DFT results

r²SCAN run on CsAlO2 [Fd-3m, #227] finished: volume per atom = 16.8 A^3/atom [experiment: volume 16.60 Å³/atom (diffraction)]
r2SCAN+rVV10 run on LiBiO3 [C2/m, #12] finished: volume per atom = 13.2 A^3/atom
r²SCAN run on RbLaO2 [P6_3/mmc, #194] finished: volume per atom = 19.8 A^3/atom [experiment: RbLaO2 (R-3m): volume 19.82 Å³/atom (diffraction)]
r²SCAN run on CaMgSi [P6_3/mmc, #194] finished: volume per atom = 22.8 A^3/atom [experiment: CaMgSi (Pnma): volume 22.93 Å³/atom (296 K, diffraction)]
r²SCAN run on TbPtIn [P-62m, #189] finished: volume per atom = 21.8 A^3/atom
r²SCAN run on Zr3Ni [Cmcm, #63], treated as non-magnetic finished: volume per atom = 20.0 A^3/atom
r²SCAN run on BaZn(CO3)2 [R-3, #148] finished: volume per atom = 12.4 A^3/atom
r²SCAN run on Li7AlTa2O10 [P-1, #2] finished: volume per atom = 9.0 A^3/atom
r²SCAN run on Y2Ag [Pnma, #62] finished: volume per atom = 27.1 A^3/atom
r²SCAN run on EuPd2PtP [P4/nmm, #129] finished: volume per atom = 18.2 A^3/atom
r²SCAN run on Rh6SiAsP [Imm2] finished: volume per atom = 14.6 A^3/atom
r²SCAN run on Ca2LaPtGe2 [Pnma] finished: volume per atom = 25.9 A^3/atom
r2SCAN+rVV10 run on TaO2F [Pmma, #51], treated as non-magnetic finished: volume per atom = 14.9 A^3/atom
r²SCAN run on BaBr2·H2O [P2_1/m, #11] finished: volume per atom = 21.3 A^3/atom
r²SCAN run on Cs2Cd3Te4 [Ibam] finished: volume per atom = 39.4 A^3/atom [experiment: volume 37.08 Å³/atom (diffraction)]
r²SCAN run on melilite-type Ca2Al2GeO7 finished: volume per atom = 12.8 A^3/atom
r²SCAN run on Y3PdAg2In3 [P-6, #174] finished: volume per atom = 22.7 A^3/atom
r²SCAN run on Si51Se [R3, #146] finished: volume per atom = 20.2 A^3/atom
r2SCAN+rVV10 run on ZnNiSb2F16 [P2_1/c, #14] finished: volume per atom = 13.0 A^3/atom
r²SCAN run on BaIrBe2 [P6/mmm] finished: volume per atom = 20.6 A^3/atom
r²SCAN run on KYS2 [R-3m] finished: volume per atom = 25.9 A^3/atom [experiment: volume 25.54 Å³/atom (293 K, diffraction)]
r2SCAN+rVV10 run on Sr3Sc2O5Br2 [I4/mmm, #139] finished: volume per atom = 17.4 A^3/atom
PBE run on CaCuBi [P6_3/mmc, #194] finished: volume per atom = 25.4 A^3/atom
PBE run on Li2ThSn [Fm-3m, #225] finished: volume per atom = 20.7 A^3/atom